Calculations on hexagonal thallous telluride (Tl2Te) in P63/mmc, #194 with r²SCAN+rVV10 yield a bulk modulus of 30 GPa.
With r²SCAN+U, we obtain for MnMoBO4 in Pnma a V/N of 10.3 Å^3/atom.
With r2SCAN, we obtain for Zr2GeO6 in P-1 a density ρ of 5.95 g/cm^3, a ΔE vs. competing phases of 22 meV/atom and a cohesion energy of 6.68 eV per atom.
Calculations on Zn2TcO4 in C2221 with r2SCAN yield a net magnetic moment μ of 0.00 Bohr magnetons per atom.
Calculations on tetragonal SrNbVO6 in P4/mmm, #123 with r2SCAN yield a calculated bandgap of 0.62 eV.
With r2SCAN, we obtain for cubic nickel sulphide (NiS) in Fm-3m, #225 a net magnetic moment μ of 0.00 Bohr magnetons per atom.
Calculations on orthorhombic Ni3NbO6 in Pna21, #33 with r²SCAN+U yield a V/N of 10.6 Å^3/atom.
Calculations on MgSb2S4 in Fd-3m with r2SCAN yield a ΔEf of -0.59 eV per atom.
With LDA, we obtain for a (001)-oriented monoclinic NaCr5C9Se8 surface in C2/m, #12 a surface energy σ of 0.07 J/m^2.
Calculations on rhombohedral Nb8Fe15Ru in R-3m, #166 with r2SCAN yield a ΔEf of -0.03 eV per atom.
With r2SCAN, we obtain for triclinic SrCuC in P-1, #2 a density ρ of 4.96 g/cm^3, a ΔE vs. competing phases of 68 meV/atom, a cohesion energy of 4.49 eV per atom and a density of states at the Fermi level of 0.24 per eV per atom.
With r²SCAN+U, we obtain for Ba2BiCoO5 in P21/c a ΔEf of -2.07 eV per atom.
In the lab, TlBiSe2 (R-3m) shows a bulk modulus of 35.1 GPa (powder, equation of state under pressure). Calculations on TlBiSe2 in P63/mmc with r²SCAN+rVV10 yield a bulk modulus of 43 GPa.
Calculations on monoclinic B2O2S in P21/c, #14 with r²SCAN+rVV10 yield a density ρ of 1.96 g/cm^3, a ΔE vs. competing phases of 73 meV/atom and a cohesion energy of 6.08 eV per atom.
Calculations on rhombohedral Ca4C3 in R-3, #148 with r2SCAN yield a ΔEf of -0.06 eV per atom.
Calculations on monoclinic NH4CrCl3 in Cc, #9 with a study of an altermagnet's splitting in HSE06 (with r²SCAN+rVV10's k-mesh correction) (remark: from a coarse k-mesh) yield a HSE06 mean altermagnetic band splitting of 0.094 eV.